With r2SCAN meta-GGA, we obtain for Ti3MoCuNi (I4/mmm, tetragonal) (+2% biaxial strain in the (110) plane) a strain along the (110) plane normal of -2.238 %.
With r2SCAN meta-GGA, we obtain for C40 VSi2 (P6222) (+0.75% shear strain between [11-20] and [1-100]) a ⟨dNN⟩ of 2.471 Å, a minimum first-shell distance around V of 2.488 Å and a maximum first-shell bond length around vanadium of 2.659 Å.
With MACE-MPA-0 (machine-learned potential), we obtain for ZrGe2O6 (P-31m) a bulk elastic modulus of 190 GPa.
With r2SCAN+D4+SOC, we obtain for AgCu2PSe4 (I-42m, tetragonal) an average electron effective mass of 0.09 m₀.
With r2SCAN meta-GGA, we obtain for ZrTiZn2Si4 (P4mm, tetragonal) a D_calc of 5.280 g/cm^3, a ⟨dNN⟩ of 2.598 Å, an a-axis lattice constant of 3.684 Å, a c-axis lattice parameter of 8.858 Å and an average of the 12 shortest interatomic distances from the Zn site of 2.729 Å.
With DFT (PBEsol), we obtain for PbMgSSe (P-4m2) (remark: without LO-TO splitting) a highest phonon wavenumber at q = 0 (without LO–TO splitting) of 309 cm^-1.
With HSE06 hybrid DFT, we obtain for ScAgCd2 (Fm-3m, cubic) (+1.6% biaxial strain in the (111) plane, other dimensions held) (remark: without LO-TO splitting) a highest phonon wavenumber at q = 0 (without LO–TO splitting) of 202 cm^-1.
Calculations on InGaAlSb3 (Cm, monoclinic) with DFT-LDA yield a hole effective mass mh* harmonically averaged over directions of 0.063 m₀.
With r2SCAN meta-GGA, we obtain for ordered In0.375Ga0.625P (P3m1, trigonal) a theoretical band gap Eg of 1.04 eV.
Calculations on B3PAsSb (Cm) (+0.8% uniaxial strain along [100]) with PET-OMAD-S (machine-learned potential) yield a cell volume per atom of 14.2 Å³/atom.
With r2SCAN meta-GGA, we obtain for cubic ZnS (+2% uniaxial strain along [001], other dimensions held) an energy relative to the unstrained structure of 2.593 meV per atom and a σ (uniaxial, tension positive) of 2.105 GPa.
With vdW-DF2, we obtain for VZn2Ga (P4/mmm) a wavenumber of the lowest-lying optical phonon at the Brillouin zone centre (negative if imaginary) of 120.4 cm^-1.
With r2SCAN meta-GGA, we obtain for Ni2PdSi2 (P4/mbm, tetragonal) an electrical resistivity at 300 K of 19.5 μΩ-cm.
With HSE06 hybrid DFT, we obtain for LaCoGa5 (P4/mmm, tetragonal) a wavenumber of the lowest-lying optical phonon at the Brillouin zone centre (negative if imaginary) of 62.88 cm^-1.
With HSE06 hybrid DFT, we obtain for B4NAs3 (Amm2, orthorhombic) a theoretical band gap Eg of 0.34 eV.
Calculations on AgTaO3 (C2/m, monoclinic) (-1.6% biaxial strain in the (010) plane) with DFT (PBEsol) yield a low-frequency dielectric constant of 14.5. When unstrained AgTaO3 (R3c) is measured, the static permittivity is 150 (powder, dielectric measurement at 1 MHz).